Computed values

At the r²SCAN level, tetragonal Ba2Sc2O5 [P4/mmm] shows a calculated E_g^dir of 1.916 eV.
According to evGW0@r²SCAN, cubic strontium chloride (-2.4% isotropic strain within the (111) plane) has a calculated E_g^dir of 8.393 eV. In the lab, unstrained SrCl2 (Fm-3m) shows a band gap of 7.5 eV (Cl K and L2).